the (100) ZrTiCoSi<sub>2</sub> surface (space group I-4m2, #119) (3.8 Å film) was studied in GGA-PBE, where its magnetic moment per atom equals 0.06 Bohr magnetons per atom.
MnSiSb<sub>2</sub> (space group P3m1, #156) was studied in DFT-LDA, where its magnetic moment per atom equals 0.92 Bohr magnetons per atom.
Co4Pd (space group Immm) was studied in PW91, where its magnetic moment per atom equals 1.45 Bohr magnetons per atom.
Within GGA-PBE, the (110) MnFePtGa surface (space group F-43m, #216) (4.2 Å film) is found to have a magnetic moment per atom of 1.66 Bohr magnetons per atom.
Within DFT-LDA, Mn3ZnS4 (space group Pm-3m) (remark: doubtful) is found to have a magnetic moment per atom of 1.43 Bohr magnetons per atom.
Experimentally, Ni3Al (Pm-3m) has a saturation moment per atom of 0.0563 μB (magnetization measurement). γ′-trinickel aluminide (space group Pm-3m, #221) was studied in r²SCAN, where its magnetic moment per atom equals 0.22 Bohr magnetons per atom.
the (001) cobalt surface (space group Fm-3m, #225) (19.4 Å film) was studied in GGA-PBE, where its magnetic moment per atom equals 1.68 Bohr magnetons per atom.
A sheet of Ni2Ga2S4Br3Cl was studied in DFT-LDA, where its magnetic moment per atom equals 0.00 Bohr magnetons per atom.
Within GGA-PBEsol, the (100) Mn<sub>2</sub>NiSi surface (space group I-4m2, #119) (5.4 Å film) (remark: doubtful) is found to have a magnetic moment per atom of 1.48 Bohr magnetons per atom.
Within GGA-PBEsol, the (10-10) CrPtTe<sub>4</sub> surface (space group P-3m1, #164) (10.3 Å film) is found to have a magnetic moment per atom of 0.44 Bohr magnetons per atom.
Experiment gives BiMnO3 (perovskite) a saturation moment per atom of 0.72 μB. bismuth manganite (space group R3c, #161) was studied in r²SCAN, where its magnetic moment per atom equals 0.80 Bohr magnetons per atom.
A two-dimensional (2D) nanosheet of chromium sulfur bromide (space group Pmmn, #59) (1 layer) was studied in rVV10, where its magnetic moment per atom equals 1.00 Bohr magnetons per atom.
the (110) FePtNi<sub>2</sub> surface (space group Pmmm, #47) (8.4 Å film) was studied in GGA-PBEsol, where its magnetic moment per atom equals 1.14 Bohr magnetons per atom.
the (100) VOTe surface (space group Cmmm, #65) (9.6 Å film) was studied in GGA-PBE, where its magnetic moment per atom equals 0.35 Bohr magnetons per atom.
Experiment gives LaMn2Si2 (I4/mmm) a saturation moment per atom of 0.616 μB (ThCr2Si2 type, powder, 4.2 K, at 20 kOe, Faraday method). Within revPBE, LaMn<sub>2</sub>Si<sub>2</sub> (space group I4/mmm, #139) is found to have a magnetic moment per atom of 0.76 Bohr magnetons per atom.
A slab cut parallel to the (110) plane of cobalt monosilicide (about 10 Å thick) was studied in GGA-PBE, where its magnetic moment per atom equals 0.20 Bohr magnetons per atom.
Within GGA-PBE, the (110) surface of CoMn (space group Pm-3m) (4.0 Å film) is found to have a magnetic moment per atom of 1.87 Bohr magnetons per atom.
In experiments on NiTiO3 (R-3), the saturation moment per atom is 0.446 μB (in a saturating field, 1.5 K, pulsed-field magnetisation). ilmenite nickel(II) titanate (space group R-3, #148) was studied in HSE03 (remark: not the ground state), where its magnetic moment per atom equals 0.40 Bohr magnetons per atom.
Within GGA-PBE, MgCd<sub>2</sub>ZnCo<sub>2</sub>O<sub>6</sub> (space group Cm, #8) is found to have a magnetic moment per atom of 0.51 Bohr magnetons per atom.
Mn<sub>3</sub>Cu<sub>2</sub>AuSn<sub>2</sub> (space group Pm, #6) was studied in GGA-PBE, where its magnetic moment per atom equals 1.14 Bohr magnetons per atom.
Within RPBE, the (110) alpha-iron surface (9.9 Å film) is found to have a magnetic moment per atom of 2.34 Bohr magnetons per atom.
Within revPBE, MnCoPdNi (space group Pmm2, #25) is found to have a magnetic moment per atom of 1.58 Bohr magnetons per atom.
the (010) Fe<sub>3</sub>Co surface (space group Immm, #71) (4.0 Å film) was studied in GGA-PBEsol, where its magnetic moment per atom equals 2.45 Bohr magnetons per atom.
A slab cut parallel to the (10-10) plane of titanium(II) sulfide (about 8 Å thick, with Se for the outermost S) was studied in GGA-PBE, where its magnetic moment per atom equals 0.27 Bohr magnetons per atom.
Within GGA-PBEsol, the (11-20) CoCu surface (space group R-3m, #166) (6.2 Å film) is found to have a magnetic moment per atom of 0.85 Bohr magnetons per atom.
Within DFT-LDA, a slab cut parallel to the (001) plane of manganese(II) selenide (about 10 Å thick) is found to have a magnetic moment per atom of 1.92 Bohr magnetons per atom.
the (111) L12 Fe<sub>3</sub>Pt surface (space group Pm-3m, #221) (6.4 Å film) was studied in revPBE, where its magnetic moment per atom equals 2.26 Bohr magnetons per atom.
Within GGA-PBEsol, rock-salt MnO (space group Fm-3m) (remark: not the ground state) is found to have a magnetic moment per atom of 2.37 Bohr magnetons per atom.
Within GGA-PBEsol, a (001) film of CoPd (about 9 Å thick ({311} on the underlying cubic axes), with Pt for the outermost Pd) is found to have a magnetic moment per atom of 1.16 Bohr magnetons per atom.
the (001) Fe<sub>4</sub>Co surface (space group I4/mmm, #139) (7.0 Å film) was studied in WC, where its magnetic moment per atom equals 2.51 Bohr magnetons per atom.
Within GGA-PBEsol, the (100) dimanganese antimonide surface (space group P4/nmm, #129) (9.7 Å film) (remark: not the ground state; doubtful: the cells may differ in a second way, such as a distortion that only some of them made, so their differences needn't come from the stated change) is found to have a magnetic moment per atom of 1.57 Bohr magnetons per atom.
the (010) FeNiB<sub>2</sub> surface (space group Amm2, #38) (5.8 Å film) was studied in GGA-PBE, where its magnetic moment per atom equals 0.34 Bohr magnetons per atom.